First-principles data

cesium hydride (space group Cmcm) was studied in r2SCAN+rVV10, where its average volume per atom equals 28.2 Å³ per atom. In experiments on CsH (Fm-3m), the volume is 32.40 Å³/atom (diffraction).